Crystal, Symmetry, System, lab value, Method, Remark, Result
ZrTiN2, P4/mmm, "(110) surface, 8.9 Å film", -, GGA-PBE, -, "near-Fermi-level density of states (DOS, window half-width ≈ 0.2 eV) 0.505 states/eV per atom"
InGaTe2, P63mc, "sheet, 3 layers", -, PBE+D4, doubtful, ionization potential (IP) 4.7 eV
3R-CaSi2, -, -, "CaSi2 (6-layer polytype, R-3m): formation enthalpy -113.4 kJ/mol (powder, 298 K, Knudsen effusion mass spectrometry and microbalance)", r²SCAN, doubtful: it includes the strain energy of another functional's geometry, formation energy per atom -0.4 eV/atom
Al2NP, No. 156, "(11-20) slab, 6.9 Å slab", -, GGA-PBE, doubtful: it includes the strain energy of another functional's geometry, surface formation energy 0.3 J/m²
BiSeI, No. 62, "Sb at the Bi position, on 1 of 8 sublattice sites", "undoped BiSeI (SbSI type, Pnma): band gap 1.32 eV", HSE, -, calculated widest gap in the density of states around EF 2.140 eV; calculated HOMO-LUMO energy gap ΔEHL 2.140 eV
L10 NiFe, No. 123, "(101) slab, 10.1 Å slab", -, RPBE, -, magnetic moment 1.7 μB/atom
MoSiC2, No. 115, "neutral antisite C on the Si sublattice, biaxially strained by +1% in the (001) plane (ordered-cell indices), supercell of 32 atoms", -, GGA-PBE, -, mean radial shift ⟨Δr⟩ of the defect's first neighbours (negative if inward) -0.317 Å; largest displacement magnitude among host-lattice atoms 0.318 Å
Sc4Au4Sn3Ge, No. 215, -, -, PET-OMat-S (machine-learned potential), -, Hill shear modulus 40.40 GPa; E_VRH 105.4 GPa; highest Gamma-point phonon wavenumber of the calculated cell 225.6 cm⁻¹; ΔE_mix vs. F-43m ScAuSn and F-43m ScAuGe 7.939 meV/atom; Voigt-Reuss-Hill Poisson ratio ν_VRH 0.305; vL (polycrystal) 4.088 km s⁻¹
GaSbP6, R3m, under +2% of biaxial strain in the (0001) plane (on the ordered crystal's own axes), -, r²SCAN, -, "near-Fermi-level density of states (DOS, window half-width ≈ 0.4 eV) 0.169 states/eV per atom"
PbGe, No. 216, "neutral vacant Ge site, 32-atom cell, Ge-rich growth conditions", -, GGA-PBEsol, doubtful, defect formation enthalpy ΔHf 0.6 eV
ordered PbS0.75Se0.25, No. 166, "(10-10) slab, 6.2 Å slab", -, DFT-LDA, -, electron affinity χ 4.6 eV
Sn2GeSeTe2, No. 156, -, -, HSE, -, calculated widest gap in the density of states around EF 0.570 eV; calculated HOMO-LUMO energy gap ΔEHL 0.570 eV
wurtzite CdS, No. 186, "(10-10) slab, 14.5 Å slab", CdS (P63mc): ionisation energy 7.21 eV, GGA-PBE, -, ionization potential (IP) 6.0 eV
Fe3CoPdNi, No. 38, "(010) slab, 5.5 Å slab", -, AM05, -, work function Φ 4.4 eV
Al3SbAs2, No. 8, -, -, PET-MAD-S 1.6 (machine-learned potential), -, average volume per atom 25 Å³ per atom
Hf3S5Se, No. 146, "2D form, 3L", -, DFT-LDA, -, harmonic average of the effective mass of holes over crystal directions 0.224 mₑ